| compound | symmetry | system | method | remark | formation energy [eV/atom] | experiment |
|---|---|---|---|---|---|---|
| CoNiPt2 | Pmmm | (2,2) superlattice | PET-OMat-S (machine-learned potential) | - | -0.10 | - |
| phi-AgIn2 | - | - | vdW-DF-cx | doubtful: it includes the strain energy of another functional's geometry | -0.02 | - |
| CdPbAsP | I212121 | (1,1) superlattice | LDA | doubtful: it includes the strain energy of another functional's geometry | 0.10 | - |
| CaNiPdGeSi | P4/nmm | (1,1) superlattice | optB86b-vdW | doubtful: it includes the strain energy of another functional's geometry | -0.68 | - |
| Hf2Sc4CuAu | Pmmm | (2,2) superlattice | PET-OMat-S (machine-learned potential) | - | -0.24 | - |
| Rh2Cu3Ni3 | Pmmm | (1,1) superlattice | MS0 | doubtful: it includes the strain energy of another functional's geometry | 0.09 | - |
| chalcopyrite CuInSe2 | I-42d | - | N12 | - | -0.38 | formation enthalpy = -200 kJ/mol |
| Ni4BC | P-6m2 | (1,1) superlattice | PBEsol | - | 0.04 | - |
| Sr2InSi | Amm2 | - | PET-OMAD-S (machine-learned potential) | - | -0.45 | - |
| LaIr2AsSi | I4mm | - | r²SCAN+rVV10 | - | -0.98 | - |
| rock-salt ZnTe | Fm-3m | - | LDA | - | -0.15 | ZnTe (F-43m): formation enthalpy = -28.1 kcal/mol, or -0.609 eV/atom (298 K) |
| TiPdGe | Pnma | - | mBEEF | doubtful: it includes the strain energy of another functional's geometry | -0.83 | - |
| MoWCr10 | Pmma | (2,2) superlattice | PBEsol | - | 0.06 | - |
| TiCo | Pm-3m | - | PBEsol | - | -0.41 | formation enthalpy = -82.6 kJ/mol (298 K, direct synthesis calorimetry) |
| SrCaAg2AsP | P3m1 | (1,1) superlattice | HSE06 | - | -0.84 | - |
| Ti4InPb | Amm2 | (1,1) superlattice | PET-OMat-S (machine-learned potential) | - | -0.09 | - |